Computed values

Cd5S4Te [I-4m2] by r2SCAN -> volume 27.2 Å^3/atom
MgHg2Sn2Se5 [R3m] by PBEsol -> volume 23.7 Å^3/atom
Ti3In [Pm-3n] by PBEsol -> volume 17.4 Å^3/atom
antifluorite dimagnesium germanide [Fm-3m] by PBEsol -> volume 21.4 Å^3/atom
BaSc2S2Se2 [Cccm] by r2SCAN -> volume 30.4 Å^3/atom
Ag2BiAsO6 [C2], -1.2% uniaxial strain along [100] by PBEsol -> volume 13.6 Å^3/atom
Zn3CdHg2Se4Te2 [Cm] by r2SCAN+rVV10 -> volume 27.3 Å^3/atom
CsRbK2Cd4As4 [C2/m], +2.4% uniaxial strain along [001] by r2SCAN -> volume 32.1 Å^3/atom
SrCaMgTeO6 [Cm] by AM05 -> volume 12.2 Å^3/atom
CaLaNi2As2 [P-3m1] by r2SCAN -> volume 19.9 Å^3/atom
zirconium monosulfide [P-62m] by HSE06 -> volume 19.5 Å^3/atom; vs experiment: ZrS (P4/nmm): volume = 19.88 Å³/atom (diffraction)
TiMo2NbC2 [Pm] by HISS -> volume 12.6 Å^3/atom
SnB [R3m] by r2SCAN+SOC -> volume 16.9 Å^3/atom
K2LiGaF6 [Fm-3m] by r2SCAN -> volume 12.4 Å^3/atom
AlBN2 [P-4m2], -4.5% uniaxial strain along [100] by PET-OMat-S (machine-learned potential) -> volume 7.9 Å^3/atom
V2PtS4Se2 [C2/m] by HSE06+D3(BJ) -> volume 17.5 Å^3/atom
ordered Sn1.5GeSi0.5N4 [R3m], at 3 GPa by HSE06 -> volume 10.9 Å^3/atom
ZnIn2S2Se2 [P1], at 8 GPa by r2SCAN -> volume 22.2 Å^3/atom
LaMo2Sn2C [P4/mmm] by vdW-DF3-opt2 -> volume 19.3 Å^3/atom
SnFBr [C2/m], at 2 GPa by LDA -> volume 19.4 Å^3/atom
TaW2Mo [Imm2] by optPBE-vdW -> volume 16.6 Å^3/atom
CuIn [P6_3/mmc], +3% uniaxial strain along [1-100] by PBEsol -> volume 18.3 Å^3/atom
Ga4BAs3Sb2 [R3m] by r2SCAN -> volume 23.3 Å^3/atom
ZrCu2Ni2Ga [Imm2] by r2SCAN -> volume 13.2 Å^3/atom